Simulation summary

Pb4S3Te [Amm2]; DFT-LDA; theoretical direct gap E_g,dir: 0.419 eV
CuAu-ordered AgInSe2 [P-4m2]; TASK; theoretical direct gap E_g,dir: 0.779 eV; vs measured: AgInSe2 (chalcopyrite, I-42d): band gap = 1.22 eV (300 K, optical absorption)
CsKSe [R-3m]; AM05; theoretical direct gap E_g,dir: 2.225 eV
Y3Sc2GaN6 [C2/m]; DD-PBE0; theoretical direct gap E_g,dir: 1.212 eV
Mg4STe3 [Cm]; DFT (r2SCAN); theoretical direct gap E_g,dir: 2.557 eV
Ge3Si5 [R3m]; DFT-LDA; theoretical direct gap E_g,dir: 1.130 eV
2H-tungsten disulfide, +6.75% shear deformation between [0001] and [1-100]; HSE06+D3; theoretical direct gap E_g,dir: 2.322 eV; strain energy E_s: 2.413 meV per atom; shear stress component: 0.414 GPa; vs measured: unstrained WS2 (P63/mmc): smallest direct gap = 1.98 eV (300 K, A exciton transition energy, exciton binding not added)
CsClF [I4/mmm]; SG4; theoretical direct gap E_g,dir: 3.305 eV